Calculated properties

At the GGA-PBE level, LuTa4B5 (space group Cmcm) shows a formation energy from the elements of -0.74 eV/atom. According to r²SCAN, LuVH4 (space group P4/mmm) has a density of 7.62 g/cm³, a decomposition energy ΔE_d (compound minus competing phases) of 57 meV/atom, a crystal binding energy relative to isolated atoms of 3.54 eV/atom and a density of states at the Fermi level of 0.18 per eV per atom. At the r²SCAN level, LaPt5As (space group R-3m) shows an average volume per atom of 18.1 Å³/atom. According to diffusion Monte Carlo on cohesion (with LDA's fixed nodes, against r²SCAN), perovskite yttrium scandate has a DMC correction to E_coh of 0.03 eV/atom. According to r²SCAN+rVV10, potassium tetrachloroferrate(III) (KFeCl4) (space group I41/a) has a calculated band gap of 2.26 eV. According to GGA-PBE, LiCuSe (space group P63mc) has an average volume per atom of 16.0 Å³/atom. According to r²SCAN+rVV10, TiAlLiO4 (space group Pmc21) has a density of 3.69 g/cm³ and a crystal binding energy relative to isolated atoms of 6.24 eV/atom. According to GGA-PBE, Pb2WO5 (space group C2/m) has a calculated band gap of 3.17 eV. Experiment gives it an optical gap of 3.9 eV (at an unstated temperature, by ultraviolet and visible reflectance, on a powder). According to r²SCAN+U, NbFeCl6 (space group P-1) has a density of 3.24 g/cm³ and a decomposition energy ΔE_d (compound minus competing phases) of 76 meV/atom. At the GGA-PBE level, FeScC (space group P-62m) shows an average volume per atom of 10.8 Å³/atom. According to HSE, CrOF2 (space group C2/c) has an E_g (HSE06) of 0.54 eV. At the r²SCAN level, Cr2CaSr2O5 (space group Immm) shows a magnetization M of 0.00 μB per atom. According to r²SCAN+D4, H5IO3 (space group C2) has a magnetization M of 0.00 μB per atom. According to r²SCAN+U, Nb3Fe3Mn4O20 (space group Cmmm) has a formation energy from the elements of -2.18 eV/atom. At the r²SCAN level, CsK2RhF6 (space group F-43m) shows a density of 3.96 g/cm³, a decomposition energy ΔE_d (compound minus competing phases) of 21 meV/atom and a crystal binding energy relative to isolated atoms of 3.93 eV/atom. According to r²SCAN, WBa2O5 (space group P4mm) has a density of 6.27 g/cm³, a decomposition energy ΔE_d (compound minus competing phases) of 95 meV/atom and a crystal binding energy relative to isolated atoms of 6.14 eV/atom. At the HSE level, SnMg2F6 (space group P-31m) shows a calculated E_g (direct) of 5.64 eV. At the r²SCAN level, AgTeAt (space group P41) shows a formation energy from the elements of -0.10 eV/atom. According to r²SCAN+rVV10, NaTlO2 (space group R-3m) has a formation energy from the elements of -1.27 eV/atom. According to r²SCAN, Mo2Hf (space group P63/mmc) has a magnetization M of 0.00 μB per atom. At the r²SCAN+U level, FeCo2Ba3O8 (space group P21/m) shows a formation energy from the elements of -2.09 eV/atom. At the r²SCAN+U level, FeVO4·H2O (space group P-1) shows a density of 3.28 g/cm³ and a decomposition energy ΔE_d (compound minus competing phases) of -12 meV/atom. Experiment gives it a density of 3.28 g/cm³ (schubnelite). According to a study of an altermagnet's splitting in HSE06 (with r²SCAN+U+rVV10's k-mesh correction), ordered CoI0.5BrCl0.5 (space group P2221) (remark: from a coarse k-mesh) has a HSE06 mean altermagnetic band splitting of 0.056 eV. At the r²SCAN level, IrY4 (space group Pbcm) shows a formation energy from the elements of -0.45 eV/atom. According to r²SCAN, NpRb2F6 (space group Cmcm) has a formation energy from the elements of -3.63 eV/atom. At the r²SCAN+D3 level, Ca(OH)Br·H2O (space group Pmm2) shows a magnetization M of 0.00 μB per atom. According to r²SCAN+U, ReTiPb2O6 (space group Imma) has a formation energy from the elements of -2.02 eV/atom. At the r²SCAN level, VFeMnO4 (space group Imma) shows a magnetization M of 0.29 μB per atom. According to r²SCAN, Ir7Co3Ce4B4 (space group R-3m) has a magnetization M of 0.05 μB per atom. At the GGA-PBE level, sodium cyanate (NaOCN) (space group I-4) shows a density of 1.43 g/cm³, a decomposition energy ΔE_d (compound minus competing phases) of 49 meV/atom and a crystal binding energy relative to isolated atoms of 5.25 eV/atom. According to the RPA on formation and cohesion (on PBEsol's orbitals), NaTl-type InNa has a cohesive energy in the random-phase approximation of 1.85 eV/atom. According to r²SCAN, CuPd2Li (space group Fm-3m) has a calculated band gap of 0.00 eV.